* Ga₂Te₅ [I4/m, tetragonal], (101) surface plane, 20.6 Å film: LDA theoretical direct band gap 1.117 eV; vs expt.: Ga2Te5 (I4/m): smallest direct gap 1.36 eV (film, optical absorption corrected for scattering)
* YScCSe [P63mc], (11-20) surface, 3.6 Å film: HSE06 theoretical direct band gap 2.105 eV